strained cells' levels (r²SCAN, without spin-orbit coupling) predicts that Cs2NaSn3Sb3 (#156) (temperature: 600, bands: hse06, carriers: electrons, doping: 19) has a deformation potential constant E1 for electrons of 1.8 eV. r²SCAN, at 300 K with vibrations predicts that CoTe (#194) has a phonon-corrected volume V at room temperature from the r2SCAN meta-GGA of 18.98 Å³ per atom. r²SCAN predicts that Cu2ZnSiSe4 (#82) has a heat of formation of -0.49 eV atom⁻¹. r²SCAN+rVV10 gives LuSbPo3 (#62) a density of 8.38 g/cc, an energy relative to the most stable decomposition products of 44 meV per atom and a cohesive energy of 3.52 eV atom⁻¹. r²SCAN gives Ru2Si (#139) (spin-orbit: if heavy) a phonon-limited resistivity at room temperature along the most conductive direction (r2SCAN, with any spin-orbit correction) of 21.96 μΩ-cm, a resistivity anisotropy ρ_max/ρ_min (r2SCAN, with any spin-orbit correction) of 1.85, a phonon contribution to the resistivity at 77 K from Ziman's formula with the r2SCAN functional and any spin-orbit coupling (SOC) correction of 3.81 μΩ-cm, a phonon-limited TCR at room temperature (r2SCAN, including any SOC correction) of 0.366 % per K, a Drude momentum relaxation time of electrons at room temperature in r2SCAN, with any spin-orbit coupling correction included of 4.9 fs and a r²SCAN intraband plasma frequency with spin-orbit coupling correction, if any of 6.24 eV. a model fitted to full electron-phonon transport (PBEsol, on bands fitted to HSE06's, with spin-orbit coupling) predicts that ZnAl2SnAs4 (#121) (carriers: electrons) has a maximum n-type power factor (direction-averaged, from a model fitted to full matrix elements) of 37 μW/(cm K²). r²SCAN gives Zn4Ga3B3O13 (#218) a heat of formation of -2.05 eV atom⁻¹. r²SCAN predicts that Sc2NS (#166) has a r2SCAN resistivity of a square wire of width 8 nm at room temperature of 36.4 μΩ-cm. Boltzmann equation in r²SCAN, with Nd's mass set to 114.8 gives Nd6WO12 (#148) (temperature: 300, mass of: Nd, mass: 114.8) a κl,avg (300 K, BTE, r2SCAN, mass of one element modified) of 4.10 W/m-K, a largest principal value of the r2SCAN BTE lattice thermal conductivity tensor at room temperature with the mass of one element artificially altered of 4.85 W/m-K, a lowest directional κL at room temperature (r2SCAN, phonon BTE, mass of one element altered) of 3.73 W/m-K, a ratio of maximum to minimum directional lattice thermal conductivity at room temperature from the Boltzmann transport equation with r2SCAN and an altered atomic mass for one element of 1.30, an isotopically pure average lattice thermal conductivity at room temperature (r2SCAN, BTE, one element's mass changed) of 4.12 W/m-K and a r²SCAN BTE mode-averaged phonon linewidth normalized by frequency at room temperature with mass substitution on one element of 2.63 %. r²SCAN predicts that Pb6TeO12 (#146) has a volume per atom of 15.0 Å³ per atom. r²SCAN gives Zr3V2Sn3 (P63/mcm) a volume per atom of 20.4 Å³ per atom. Boltzmann equation in PET-MAD, on a structure that the potential relaxed and DFT didn't gives Lu5Y5Ni4Pt4Au2Sn2Bi4Sb4 (#82) (temperature: 300) an average lattice thermal conductivity at room temperature from the Boltzmann transport equation with a machine-learned potential of 1.86 W/m-K, a κL along the highest-κL direction (BTE, MLIP, 300 K) of 1.89 W/m-K, a Boltzmann-transport lattice thermal conductivity κl along the poorest-conducting direction at room temperature from a machine-learned force field of 1.85 W/m-K, a lattice thermal conductivity anisotropy ratio κ_max/κ_min at room temperature (BTE, machine-learned potential) of 1.02, an orientation-averaged phonon thermal conductivity at room temperature excluding phonon-isotope scattering (BTE with MLIP force constants) of 1.86 W/m-K and a mean frequency-normalised phonon linewidth at room temperature from MLIP-based Boltzmann transport of 1.10 %. r²SCAN gives NbAsO4 (#33) a heat of formation of -2.18 eV atom⁻¹. r²SCAN+rVV10 gives the (001) face of ZnIn2SnAs4 (#82) a surface energy σ of 0.84 J/m^2. r²SCAN predicts that Ta3Re2B2 (#65) has a density of 16.93 g/cc, an energy relative to the most stable decomposition products of 0 meV per atom, a cohesive energy of 8.03 eV atom⁻¹ and a N(EF) of 0.26 per eV per atom. r²SCAN+rVV10 gives Hg2ZnCl4 (#62) a density of 5.07 g/cc, an energy relative to the most stable decomposition products of 63 meV per atom and a cohesive energy of 2.17 eV atom⁻¹. r²SCAN predicts that gamma-WO3 has a calculated E_gap of 2.04 eV. Experiment gives it a band gap of 2.7 eV (n-type). anisotropic Eliashberg theory in PBEsol predicts that Cu3H2 (#167) has a critical temperature within the anisotropic Migdal–Eliashberg formalism of 17.4 K. HSE06 predicts that SrAl2C2 (#164) has a calculated minimum direct energy gap of 2.14 eV. r²SCAN gives the (001) face of GdIr3O6 (#12) (remark: may be polar) a surface energy σ of 1.72 J/m^2. r²SCAN predicts that LiVS2 (#157) has a volume per atom of 15.9 Å³ per atom. As measured, LiVS2 (P-3m1) has a volume of 15.19 Å³/atom (diffraction). Boltzmann equation in r²SCAN+rVV10 predicts that Ag3CuSi2Te6 (#1) (temperature: 300) has a BTE-calculated mean phonon thermal conductivity κph at room temperature using the r²SCAN functional of 0.53 W/m-K, a lattice contribution to the thermal conductivity along the least conducting axis at room temperature, calculated by solving the BTE with the r²SCAN functional of 0.47 W/m-K, a κph anisotropy ratio (max/min, 300 K, r2SCAN-BTE) of 1.27, a mean relative phonon linewidth at room temperature (BTE, r2SCAN) of 6.44 % and a r2SCAN BTE coherent share of κ_lat at room temperature of 24.25 %. PBEsol gives the (001) face of Y2BC2 (#139) a work function of 2.97 eV. r²SCAN gives V7Fe17Ga4Al4 (I4mm) a maximum local moment m_max of 2.75 μB, a volume magnetization μ0M of 0.00 T and an abs(P(EF)) of 0.00 %.